Calculated properties

Task: estimate the r2SCAN result for zinc-blende AlP (F-43m).
Answer: atomic volume 20.6 Å³/atom

Q: What does HSE06 give for Hf2NbC3 (P-3m1) (+1.6% uniaxial strain along [0001])?
A: The computed band gap is 0.00 eV.

Task: estimate the HSE06 result for orthorhombic Sn (Cmce, no. 64).
Answer: atomic volume 27.0 Å³/atom
In the lab, Sn (I41/amd) shows a volume of 27.06 Å³/atom (298 K, diffraction).

Q: What does optB88-vdW give for rutile GeO2 ((110) plane strained biaxially by -2.25%)?
A: The strain energy is 18.67 meV/atom and the average in-plane normal stress (+ tensile, − compressive) is -13.96 GPa.

Task: estimate the PET-OMat-S (machine-learned potential) result for orthorhombic TiNb2Sb (titanium niobium antimonide) (Ama2, no. 40).
Answer: GH 53.96 GPa, polycrystalline Young's modulus (Hill) 143.4 GPa, νH 0.329, longitudinal wave speed cL in a polycrystal 5.149 km/s, vt (polycrystal) 2.598 km/s and θD^el 328.2 K

Q: What does DD-r2SCANH give for monoclinic YInGaAlAs4 (Pm, no. 6)?
A: The computed Eg (direct) is 1.466 eV.

Task: estimate the r2SCAN result for tetragonal Al4PAs3 (P-4m2, no. 115).
Answer: hole conductivity effective mass (directional harmonic mean) 0.290 m_e

Task: estimate the AM05 result for tetragonal Sc2HfVO (scandium hafnium vanadium oxide) (P4/mmm, no. 123) (at the lattice parameters of Sc2HfNbO).
Answer: net spin moment 0.24 μB per atom

Task: estimate the PBEsol result for rhombohedral Mg4ZnTe5 (magnesium zinc telluride) (R3m, no. 160).
Answer: E_form -0.73 eV atom⁻¹

Q: What does SevenNet-l3i5 (machine-learned potential) give for monoclinic Sn3Si5GeC3 (Cm, no. 8)?
A: The GH is 34.26 GPa, the polycrystalline Young's modulus (Hill) is 91.56 GPa, the largest normal-mode wavenumber at the simulation cell's Brillouin-zone center is 765.3 cm-1, the ΔE_mix vs. R3m SnGe2C and R3m SnSi2C is 25.83 meV/atom, the νH is 0.336 and the Vickers hardness (empirical model) is 5.173 GPa.

Q: What does r2SCAN give for orthorhombic SrCaHgP2 (strontium calcium mercury phosphide) (Cmc21, no. 36)?
A: The E_form is -1.02 eV atom⁻¹.

Q: What does HISS give for tetragonal BaScSiF (P4/nmm, no. 129) ((100) plane strained biaxially by -0.75%)?
A: The atomic volume is 24.8 Å³/atom.